DFT results

1T-TaTe2 [P-3m1] was studied in HSE03, where its calculated Eg equals 0.00 eV. In experiments on TaTe2 (C2/m), the band gap is 0 eV (metallic, no gap).
monoclinic Mg1 O3 Si1 [P21/c] (+2% biaxial strain in the (100) plane) was studied in LDA, where its calculated Eg equals 4.71 eV. When unstrained Mg1 O3 Si1 (enstatite, Pbca) is measured, the band gap is 8.8 eV (300 K, normal-incidence specular reflectance).
Within r²SCAN+SOC, tetragonal S [P42/mnm] is found to have a calculated Eg of 0.00 eV. When S (native sulfur, Fddd) is measured, the band gap is 2.6 eV (approximate).
Within HSE03, rhombohedral Ga4 Ni1 Ru2 Y1 [R-3m] (on the lattice of YCo2NiGa4) is found to have a calculated Eg of 0.00 eV.
FeSn2 [I4/mcm] was studied in WC, where its calculated Eg equals 0.00 eV.
tetragonal Hf2 Pd1 Sb3 [P-4m2] was studied in LDA, where its calculated Eg equals 0.00 eV.
Within HSE06, rhombohedral Bi2 Ca1 Hg2 Na2 [R-3m] is found to have a calculated Eg of 0.00 eV.
tetragonal Ag2 Cu2 In1 Mg1 Sc2 [P-4m2] was studied in HSE06, where its calculated Eg equals 0.00 eV.
orthorhombic Ir2 Mg4 Sr1 Y1 [Amm2] was studied in mBEEF, where its calculated Eg equals 0.00 eV.
Within TASK, orthorhombic Bi1 C2 Cl4 N3 [Cmcm] is found to have a calculated Eg of 0.00 eV.
Co3CuAl4 [P3m1] was studied in HISS, where its calculated Eg equals 0.00 eV.
monoclinic Ga4 In2 S5 Se1 [Cm] (+5.4% shear strain between [010] and [100]) was studied in HSE06+D3(BJ), where its calculated Eg equals 1.95 eV.